DFT results

Q: What does N12 give for W$_2$NbSi$_6$ in C222?
A: The electronic DOS in a window of about ±0.2 eV centered on the Fermi energy is 0.256 states/eV per atom.

Q: What does HISS+SOC give for PtIr$_2$Ti$_3$ in P4/mmm (+2.4% (001) biaxial strain, out-of-plane dimension fixed)?
A: The calculated band gap E$_g$ is 0.00 eV.

Task: estimate the HSE06 hybrid DFT result for CsCl-type HfCo.
Answer: magnetic moment per atom 0.49 μB/atom

Task: estimate the r2SCAN meta-GGA result for Hf$_2$Na$_2$O$_5$ in C2/m (under uniaxial strain of +0.75% in the [100] direction).
Answer: average volume per atom 16.5 A^3/atom

Q: What does r2SCAN meta-GGA give for stannite SnZnCu$_2$Se$_4$ (under uniaxial strain of -1.6% in the [110] direction)?
A: The average volume per atom is 23.0 A^3/atom.
Experimentally, unstrained SnZnCu2Se4 (I-42m) has a volume of 22.93 Å³/atom (diffraction).

Q: What does DFT (PBEsol) give for SrNaSCl in R3m?
A: The E$_{form}$ is -1.92 eV atom⁻¹.

Q: What does r²SCAN-L give for Rh$_2$LaB$_2$C in I4/mmm?
A: The electronic DOS in a window of about ±0.2 eV centered on the Fermi energy is 0.365 states/eV per atom.

Q: What does rev-vdW-DF2 give for ordered GaAs$_{0.6}$Sb$_{0.4}$ in R3m?
A: The calculated band gap E$_g$ is 0.00 eV.
Experimentally, GaAs0.6Sb0.4 (alloy, F-43m) has a band gap of 0.95 eV (298 K, E0 transition; flash-evaporated films and bulk samples, optical measurement).